hexagonal ZnSi3 (P-6m2)
functional: RPA@r2SCAN
formation energy: 0.56 eV per atom

monoclinic MgSn5Te6 (C2/m)
functional: DFT (r2SCAN)
electron effective mass: 0.22 electron masses

Bi2S2Se (Immm)
functional: DFT (r2SCAN)
electron effective mass: 0.18 electron masses

rhombohedral Al4BSb5 (R3m)
functional: SevenNet-0 (machine-learned potential)
volume: 27.6 Å³ per atom

monoclinic ordered In0.75Ga0.25P0.75As0.25 (Pm), under an applied pressure of 2 GPa
functional: rMS-RPBEl
volume: 24.7 Å³ per atom

Mg3ZnGe2O8 (P-3m1)
functional: DSH
calculated smallest direct gap: 6.956 eV

SC16 GaAs, +3% [001] uniaxial strain
functional: BEEF-vdW
volume: 22.8 Å³ per atom
experiment: unstrained GaAs (F-43m): volume = 22.59 Å³/atom (diffraction)

rhombohedral ordered ZnS0.6Te0.4 (R3m)
functional: AM05
calculated smallest direct gap: 0.250 eV

tetragonal Ti3CuRh2 (P4/mmm)
functional: DFT (r2SCAN)
density of states within about 0.2 eV of the Fermi level: 1.044 states/eV per atom

orthorhombic Sr2IrCuN2 (Pmmm)
functional: MACE-MPA-0 (machine-learned potential)
formation energy: -0.46 eV per atom

monoclinic LaInSe2 (P2_1)
functional: PBE0
calculated band gap: 1.13 eV

Hf2TaTi3N6 (R32)
functional: DFT (PBEsol)
density of states within about 0.4 eV of the Fermi level: 0.353 states/eV per atom
shear modulus (Hill average): 159.2 GPa
Young's modulus (Hill average): 404.5 GPa
elastic constant C11: 561.8 GPa
elastic constant C12: 163.7 GPa
elastic constant C13: 145.4 GPa